First-principles data

crystal, symmetry, system, theory, remark, result, experiment
rutile SnO2, P42/mnm, "(001) surface, 4.9 Å film", hybrid DFT (HSE06), -, calculated minimum direct energy gap 2.089 eV, "bulk SnO2 (rutile, P42/mnm): band gap = 3.7 eV"
Li3Cu2Cl5, C2/m, -, DFT (PBE), -, average electron effective mass 0.54 m0, -
KNa, Pm-3m, -, DFT (r2SCAN), -, density of states within about 0.4 eV of the Fermi energy 0.566 states/eV per atom; arithmetic mean of the Voigt and Reuss shear moduli 2.12 GPa; Young's modulus E in the Hill approximation 5.59 GPa; Voigt-Reuss-Hill Poisson ratio ν_VRH 0.316, -
Te, P3₁21, "substitutional Sb dopant (SbTe), 1/27 substitution", DFT (PBE), "doubtful: the k-mesh, or the interpolation on it, may be too coarse", unit cell dimension a 4.568 angstrom; unit-cell edge length c 5.852 angstrom; average bond length at the dopant site (2 nearest neighbors) 2.905 angstrom; volume change per atom -1.900 %, -
WTi₂Ge₆, C222, -, PET-MAD-S 1.6 (machine-learned potential), -, bulk modulus K 128 GPa, -
MgGeO₃, C2/m, -, DFT (PBEsol), -, hole effective mass mh* harmonically averaged over directions 2.946 m0, -
InGa2AsSb2, P3m1, -, DFT (PBEsol), -, calculated band-gap energy 0.00 eV, -
CdI2-type PtSe₂, -, "2D sheet, 1 ML", DFT (LDA), -, electron affinity χ 4.62 eV, -
AlGaN2, Cm, -, DFT (PBE), -, static k value 9.7, -
ferroelectric LiNbO3, R3c, "(11-20) surface, 5.1 Å film", SevenNet-l3i5 (machine-learned potential), -, surface energy per unit area 0.75 J m-2, -
Te₄S₅, P1, "Te-site Sb (SbTe) (site 1 of 4), 6.25% Sb-doped", DFT (PBEsol), -, unit cell dimension a 6.541 angstrom; unit-cell edge length b 6.717 angstrom; unit-cell edge length c 6.659 angstrom; average bond length at the dopant site (2 nearest neighbors) 2.518 angstrom; volume change per atom -1.108 %, -
AlGa₂InSb₄, P3m1, -, DFT (PBEsol), doubtful, arithmetic mean of the Voigt and Reuss shear moduli 23.62 GPa; Young's modulus E in the Hill approximation 60.93 GPa; elastic constant C11 81.49 GPa; elastic constant C12 34.17 GPa; elastic constant C13 27.92 GPa; elastic constant C33 92.37 GPa, -
MnP-type NiSi, Pnma, "Cu substituting for Ni, 1 in 16", DFT (PBE), -, unit cell dimension a 5.168 angstrom; unit-cell edge length b 3.395 angstrom; unit-cell edge length c 5.608 angstrom; average bond length at the dopant site (10 nearest neighbors) 2.521 angstrom; volume change per atom 0.690 %, -
alpha-HGaO2, Pnma, "(010) surface, 7.4 Å film", DFT (PBEsol), -, height difference between the highest and lowest nuclei in the film 6.389 angstrom; smallest interatomic separation 1.010 angstrom, -
L12 Ni₃Ti, Pm3̄m, "(111)-oriented surface, slab thickness = 8.2 Å", DFT (PBEsol), -, vacuum work function 5.01 eV, -
filled skutterudite LaOs4P12, Im-3, "As substituting for P, 1 in 24", MACE-MPA-0 (machine-learned potential), -, substitutional energy 0.52 eV, -
β-PdBi₂, -, "(100)-oriented surface, slab thickness = 5.0 Å", DFT (PBEsol), doubtful: it includes the strain energy of another functional's geometry, surface energy per unit area 0.71 J m-2, -
NbAs₂, C2/m, "(110)-oriented surface, slab thickness = 9.3 Å", DFT (LDA), -, calculated band-gap energy 0.00 eV, "bulk NbAs2 (C2/m): band gap = 0 eV (a metal, no gap)"
PtZrP₂F₂, Pm, "2D sheet, N = 2 layers", rev-vdW-DF2, doubtful, vacuum work function 4.93 eV, -
PtCs₂C₂, P3̄m1, -, LAK, doubtful: it includes the strain energy of another functional's geometry, formation energy per atom -0.33 eV per atom, -
m-HfO₂, -, -, DFT (PBE), -, unit cell dimension a 5.164 angstrom; unit-cell edge length b 5.208 angstrom; unit-cell edge length c 5.346 angstrom; density 9.863 g cm⁻³; mean nearest-neighbor separation 2.089 angstrom; β (conventional cell) 99.65 deg, "a = 5.117, b = 5.175, c = 5.291 Å (on the paper's own axes), density = 10.3 g/cm³ (monoclinic, powder)"
AlNi, R3̄m, "neutral Ni-on-Al antisite defect (NiAl), +1.6% biaxial strain in the (0001) plane (cubic {111}), 32-atom supercell", DFT (PBE), -, mean outward displacement of first-shell atoms from the defect site -0.043 angstrom; largest host-atom relaxation distance 0.104 angstrom, -
Bi₂LaO₄Br, P4/mmm, -, DFT (PBE), -, unit cell dimension a 4.008 angstrom; unit-cell edge length c 9.498 angstrom, -
Co₂Sr₂O₅, P4/mmm, "neutral Sr-site vacancy (VSr), supercell size: 36 atoms", SCAN, -, net spin magnetisation per cell 23.6 μB; largest on-site spin moment 2.489 μB, -